Computed values

## cadmium pyrovanadate [Fd-3m, cubic]
PET-OMat-S+D3(BJ) (machine-learned potential) results
incompressibility: 173 GPa

## NaP [P4/mmm]
MACE-MPA-0 (machine-learned potential) results
incompressibility: 42 GPa

## Au2HgSn [P-6m2, hexagonal]
MACE-MPA-0 (machine-learned potential) results
incompressibility: 65 GPa

## InGaSe2 [P4/mmm, tetragonal]
PW91 results
incompressibility: 53 GPa

## CdZn2O3 [P63mc, hexagonal]
MACE-MPA-0 (machine-learned potential) results
incompressibility: 111 GPa

## PbSi11 [P3m1], on the lattice of GeSi11
PBEsol results
incompressibility: 103 GPa

## silicon diselenide [I-42d, tetragonal]
PET-OMat-S (machine-learned potential) results
incompressibility: 18 GPa

## RhCo3 [Pm-3m, cubic]
PBE results
incompressibility: 199 GPa

## Ru2GeSi [P21/m, monoclinic]
PET-OMat-S (machine-learned potential) results
incompressibility: 193 GPa

## Ti3WNi2Al6 [P2/m, monoclinic]
PET-OMat-S (machine-learned potential) results
incompressibility: 135 GPa

## Pd [Fm-3m]
PBEsol results
incompressibility: 205 GPa
experiment: bulk modulus 180 GPa (fcc)

## CdHg4S5 [R3m, rhombohedral]
SevenNet-0 (machine-learned potential) results
incompressibility: 46 GPa

## NaAsSSe [R3m, rhombohedral]
PBE results
incompressibility: 45 GPa

## NbMoS2Se2 [R3m, rhombohedral]
GFN1-xTB (tight binding) results
incompressibility: 52 GPa

## CsCl-type AuTi
PET-OMat-S (machine-learned potential) results
incompressibility: 131 GPa

## titanium orthosilicate [Cmmm, orthorhombic]
SevenNet-l3i5 (machine-learned potential) results
incompressibility: 222 GPa

## Heusler Co2MnGa
PBEsol results
incompressibility: 222 GPa

## hexagonal cadmium selenide
PBE results
incompressibility: 45 GPa
experiment: bulk modulus 55 GPa

## LiRuN [P63mc]
PBE results
incompressibility: 101 GPa

## TaNbP2 [P-6m2]
PET-MAD-S 1.6 (machine-learned potential) results
incompressibility: 170 GPa

## C15 MgZn2 [Fd-3m]
PBEsol results
incompressibility: 74 GPa
experiment: MgZn2 (P63/mmc): bulk modulus 60.2 GPa (single crystal, Hill average of measured single-crystal elastic constants)

## CoCrGe2 [P21, monoclinic]
PET-OMat-S (machine-learned potential) results
incompressibility: 140 GPa

## cubic rhenium trioxide [Pm-3m, cubic]
PBEsol results
incompressibility: 259 GPa
experiment: bulk modulus 200 GPa (isothermal, linear PV fit)

## ScMnNi4In2 [R-3m, rhombohedral]
MACE-MPA-0 (machine-learned potential) results
incompressibility: 121 GPa

## Sc2Hf3C4B [R3m, rhombohedral]
MACE-MPA-0 (machine-learned potential) results
incompressibility: 186 GPa

## Ti4CrFe2Ir [R3m, rhombohedral]
SevenNet-0 (machine-learned potential) results
incompressibility: 209 GPa

## fcc platinum
PBE results
incompressibility: 243 GPa
experiment: bulk modulus 278.3 GPa (fcc)

## Fe5CdO8 [F-43m, cubic]
SevenNet-l3i5 (machine-learned potential) results
incompressibility: 147 GPa

## cadmium silicon arsenide [R3m, rhombohedral]
PET-MAD-S 1.6 (machine-learned potential) results
incompressibility: 58 GPa

## HfZr2N3 [Cmmm, orthorhombic]
PET-OMat-S (machine-learned potential) results
incompressibility: 244 GPa

## WFe2Al [Fm-3m, cubic]
PBE results
remark: not the ground state
incompressibility: 240 GPa

## Sc2InGaO6 [P-6m2]
SevenNet-0 (machine-learned potential) results
incompressibility: 163 GPa